Computed values

crystal  space group  functional  remark  result  expt.
baddeleyite-type tantalum oxide nitride  -  hybrid DFT (HSE06)  -  calculated Eg^dir 3.38 eV  smallest direct gap = 2.67 eV (powder, optical)
NaV2Mo2O8(AsO4)  P-1, #2  hybrid DFT (HSE06)  -  calculated Eg^dir 2.70 eV; calculated fundamental gap including spin–orbit effects 2.68 eV  -
CuVMo3S8  Pnnm  hybrid DFT (HSE06)  -  calculated Eg^dir 1.34 eV  -
Sr3In2O6  R-3c, #167  hybrid DFT (HSE06)  -  calculated Eg^dir 4.16 eV; calculated fundamental gap including spin–orbit effects 3.89 eV  -
Ga2BAs3  P42/mnm, #136  hybrid DFT (HSE06)  -  calculated Eg^dir 1.40 eV; calculated fundamental gap including spin–orbit effects 0.99 eV  -
CdIn2GeN4  I-42m, #121  hybrid DFT (HSE06)  -  calculated Eg^dir 1.19 eV; calculated fundamental gap including spin–orbit effects 1.19 eV; volumetric mass density 6.87 g/cm^3; decomposition energy (negative if stable) 82 meV per atom  -
PtGe3O8  P-421m  DFT (r2SCAN)  -  calculated Eg^dir 2.01 eV  -
Sn(PO4)F  P4/n, #85  hybrid DFT (HSE06)  -  calculated Eg^dir 5.51 eV  -
La3InO6  R-3  DFT (r2SCAN)  -  calculated Eg^dir 4.05 eV  -
CaAgSF  Ibam  hybrid DFT (HSE06)  -  calculated Eg^dir 3.14 eV; calculated fundamental gap including spin–orbit effects 3.08 eV  -
Sc3Hf2Pt2Cu3Sn5  C2, #5  hybrid DFT (HSE06)  -  calculated Eg^dir 0.73 eV; calculated fundamental gap including spin–orbit effects 0.14 eV  -
SnSi2O6  C2/c, #15  hybrid DFT (HSE06)  -  calculated Eg^dir 5.31 eV; calculated fundamental gap including spin–orbit effects 5.25 eV  -
LuZnBe(PO4)F4  I-4m2  hybrid DFT (HSE06)  -  calculated Eg^dir 6.36 eV  -
Ca3Y2GeS4  Cm, #8  hybrid DFT (HSE06)  -  calculated Eg^dir 0.69 eV; calculated fundamental gap including spin–orbit effects 0.68 eV  -
cobaltous sulfide  F-43m, #216  hybrid DFT (HSE06)  -  calculated Eg^dir 2.79 eV  -
lead monosulfide  P-6m2, #187  hybrid DFT (HSE06)  -  calculated Eg^dir 1.00 eV  PbS (rocksalt, Fm-3m): smallest direct gap = 0.41 eV (300 K)
ordered GeSe1.5S0.5  I212121, #24  hybrid DFT (HSE06)  -  calculated Eg^dir 2.15 eV  -
rock salt strontium monotelluride  Fm-3m, #225  hybrid DFT (HSE06)  -  calculated Eg^dir 3.26 eV  smallest direct gap = 3.6 eV (optical spectroscopy)
K2Cu2ThS4  C2/m  hybrid DFT (HSE06)  -  calculated Eg^dir 2.09 eV; calculated fundamental gap including spin–orbit effects 2.09 eV; volumetric mass density 4.45 g/cm^3; decomposition energy (negative if stable) 2 meV per atom  band gap = 2.17 eV (optical measurement), optical gap = 2.17 eV (at an unstated temperature, by optical spectroscopy)
LiBiO2(OH)2  P21/c, #14  hybrid DFT (HSE06)  -  calculated Eg^dir 2.31 eV  -
AgAl11O17  P63/mmc  hybrid DFT (HSE06)  -  calculated Eg^dir 5.21 eV  -
CrO(PO4)  P4/n  hybrid DFT (HSE06)  -  calculated Eg^dir 3.52 eV  -
Na2PbS2  P-3m1  hybrid DFT (HSE06)  -  calculated Eg^dir 2.55 eV; calculated fundamental gap including spin–orbit effects 2.06 eV  -
tricalcium dinitride  C2/m, #12  hybrid DFT (HSE06)  -  calculated Eg^dir 2.48 eV  Ca3N2 (α, anti-bixbyite, Ia-3): band gap = 1.55 eV
PrClF2  Pnma, #62  hybrid DFT (HSE06)  4f levels left out  calculated Eg^dir 6.42 eV  -
ZnAs2O4  P42/mbc  hybrid DFT (HSE06)  -  calculated Eg^dir 4.26 eV  -
YAlO3  Pnma  hybrid DFT (HSE06)  -  calculated Eg^dir 7.35 eV; calculated fundamental gap including spin–orbit effects 7.33 eV  -
germanium disulphide  I-42d, #122  hybrid DFT (HSE06)  -  calculated Eg^dir 3.78 eV; calculated fundamental gap including spin–orbit effects 3.75 eV  GeS2 (amorphous): optical gap = 3.07 eV (298 K, Tauc gap)
MgZnGaS3Cl  P21/c  hybrid DFT (HSE06)  -  calculated Eg^dir 3.92 eV; volumetric mass density 3.06 g/cm^3; decomposition energy (negative if stable) 33 meV per atom  -
HgMnTeO6  P312, #149  r2SCAN+U  -  calculated Eg^dir 2.28 eV  -
thorium diphosphate  P-1, #2  HSEsol  -  calculated Eg^dir 7.45 eV; calculated fundamental gap including spin–orbit effects 7.39 eV; volumetric mass density 3.91 g/cm^3; decomposition energy (negative if stable) 4 meV per atom  ThP2O7 (α, cubic, Pa-3): density = 4.06 g/cm³ (powder)
ordered Na0.75Li0.25CO2  P1, #1  hybrid DFT (HSE06)  -  calculated Eg^dir 5.15 eV  -